Calculated properties

crystal, space group, functional, result, observed
simple hexagonal Sn, -, r²SCAN, shear modulus 25.8 GPa; Young's modulus 66.8 GPa; Poisson ratio 0.29; density 7.17 g/cm³; hydrostatic bulk modulus 54.0 GPa; universal anisotropy index 2.1, "Sn (I41/amd): shear modulus 18.4 GPa (cast), Poisson's ratio 0.36, bulk modulus 52 GPa; Sn (white tin, I41/amd): density 7.3 g/cm³ (293 K); Sn (β, I41/amd): Young's modulus 49.9 GPa (293 K)"
Ra2PoSe2, "I4/mmm, #139", r2SCAN+rVV10, "electrons per atom (filled shells, Po 6p) 4.6; band centre from the valence band top (filled shells, Po 6p) -1.89 eV; electrons per atom (filled shells, Se 4p) 5.2; band centre from the valence band top (filled shells, Se 4p) -1.89 eV", -